At the MACE-MPA-0 (machine-learned potential) level, Sr2GeO2S2 (space group No. 12) (remark: without LO-TO splitting) shows a highest zone-center phonon frequency of 638 cm-1.
At the DFT-PBEsol level, CO2 (space group P21/c) (remark: without LO-TO splitting) shows a highest zone-center phonon frequency of 1308 cm-1. Experimentally, CO2 (alpha-CO2 (cubic), Pa-3) has a highest zone-centre phonon of 2344 cm⁻¹ (film, 65 K, infrared transmission spectroscopy).
According to MEAM (force field), MnFe4Co15 (space group No. 123) (remark: without LO-TO splitting) has a highest zone-center phonon frequency of 281 cm-1.
At the PET-OMat-S (machine-learned potential) level, Mg2HgSe2Te (space group Cm) (remark: without LO-TO splitting) shows a highest zone-center phonon frequency of 270 cm-1.
According to SevenNet-l3i5 (machine-learned potential), MoTlOF2 (space group No. 123) (remark: without LO-TO splitting) has a highest zone-center phonon frequency of 512 cm-1.
At the PET-OMat-S (machine-learned potential) level, NbMo3C4 (space group No. 42) (remark: without LO-TO splitting) shows a highest zone-center phonon frequency of 641 cm-1.
According to DFT-PBEsol, UCu5 (space group No. 216) (remark: without LO-TO splitting) has a highest zone-center phonon frequency of 332 cm-1.
At the DFT-PBEsol level, ordered InP0.5As0.5 (space group No. 115) (remark: without LO-TO splitting) shows a highest zone-center phonon frequency of 296 cm-1.
According to SevenNet-0 (machine-learned potential), Nb2V3Mo (space group No. 166) (remark: without LO-TO splitting) has a highest zone-center phonon frequency of 198 cm-1.
At the PET-MAD-S 1.6 (machine-learned potential) level, Ag5Ge (space group No. 12) (remark: without LO-TO splitting) shows a highest zone-center phonon frequency of 157 cm-1.
According to MACE-MPA-0 (machine-learned potential), Ti5TaSb2 (space group No. 115) (remark: without LO-TO splitting) has a highest zone-center phonon frequency of 278 cm-1.
At the DFT-PBEsol level, Ag2HgSiS3Se (space group No. 8) (remark: without LO-TO splitting) shows a highest zone-center phonon frequency of 492 cm-1.
At the MACE-MPA-0 (machine-learned potential) level, Pb2SnCd2Te5 (space group No. 160) (remark: without LO-TO splitting) shows a highest zone-center phonon frequency of 131 cm-1.
At the EAM (force field) level, TaWCo9Cu (space group No. 160) (remark: without LO-TO splitting) shows a highest zone-center phonon frequency of 298 cm-1.
At the MACE-MPA-0 (machine-learned potential) level, Ti5N4 (space group No. 87) (remark: without LO-TO splitting) shows a highest zone-center phonon frequency of 586 cm-1.
At the PET-OMat-S (machine-learned potential) level, Ba2CoLiN (space group No. 123) (remark: without LO-TO splitting) shows a highest zone-center phonon frequency of 701 cm-1.